Li6CoCl8 Suzuki phase: calculated and measured properties

Volume
- calculated, DFT-r2SCAN: 17.78 Å³/atom
- calculated, DFT-PBE: 18.12 Å³/atom
- calculated, r2SCAN+U: 17.85 Å³/atom
- calculated, PET-OMat-S (machine-learned potential): 18.16 Å³/atom
- calculated, MACE-MPA-0 (machine-learned potential): 18.49 Å³/atom
- calculated, DFT (LDA): 16.34 Å³/atom
- calculated, SevenNet-0 (machine-learned potential): 18.25 Å³/atom
- calculated, DFT-PBEsol: 17.36 Å³/atom
- expt.: 17.99 Å³/atom (diffraction)

Lattice constant a
- calculated, DFT-PBE: 10.28 Å
- calculated, DFT-PBEsol: 10.14 Å
- expt.: 10.275 Å (powder, X-ray diffraction)